First-principles data

Compound, Symmetry, Case, Functional, Remark, Volume [Å³/atom], experiment
Cs3F2I, P-3m1, -, WC, -, 33.9, -
Ca3Sb2S4Te2, R-3m, -, MACE-MPA-0+D3(BJ) (machine-learned potential), -, 25.9, -
LaPtAl3, I4mm, -, TPSS, -, 20.3, -
TiNbNi2Zn2, P-3m1, +1% uniaxial strain along [1-100], PET-OMat-S (machine-learned potential), -, 13.8, -
MgCN2, R-3m, -0.8% uniaxial strain along [11-20], HSE06 hybrid DFT, -, 10.8, -
WMoC2, Pmm2, -, HSE06 hybrid DFT, -, 10.2, -
ScZnAu4, Cmmm, -, TM, -, 17.1, -
PbSnSSe, C2/m, -, DFT (PBEsol), -, 25.9, -
CsClF6, R-3, "(0001) biaxial strain, ε = +1.6%", DFT (PBEsol), -, 18.2, -
W4Nb3Mo, Cm, -0.75% biaxial strain in the (001) plane, DFT (PBEsol), -, 16.1, -
copper tantalum nitride (CuTaN2), I4_1/amd, -, TM, -, 11.0, "CuTaN2 (R-3m): volume 12.38 Å³/atom (293 K, diffraction)"
Pb3HgS4, P4/mmm, -, r2SCAN+SOC, -, 25.2, -
BaAgP, P-6m2, uniaxial [0001] strain of -1.5%, DFT (PBEsol), -, 24.9, unstrained BaAgP (P63/mmc): volume 25.76 Å³/atom (diffraction)
Zr3SeS, Cmcm, -, PET-OMat-S (machine-learned potential), -, 20.7, -
Sc2GeC, R3m, -, DFT (PBEsol), -, 16.2, -
InGaAl2N4, P-42m, -, DFT (PBEsol), -, 11.8, -
InAl4P3Sb2, R3m, -, DFT (PBEsol), -, 24.7, -
VGa, P21/m, -, SevenNet-0 (machine-learned potential), doubtful, 14.0, -
Rb2Cu2HfS4, C222, +3% uniaxial strain along [001], DFT (PBEsol), -, 23.7, -
Ta2Pt, P4/nmm, -, r2SCAN+SOC, -, 17.1, -
ε-zirconium dihydride, I4/mmm, -, OFR2, -, 9.0, volume 9.13 Å³/atom (diffraction)
IrSn2, I4/mcm, -, optB86b-vdW, -, 20.1, IrSn2 (Fm-3m): volume 21.22 Å³/atom (diffraction)
H2InCl5, P1, -, MACE-MPA-0+D3(BJ) (machine-learned potential), -, 26.1, -
LaPdGa2Si, I4mm, -, r2SCAN+rVV10+SOC, -, 19.2, -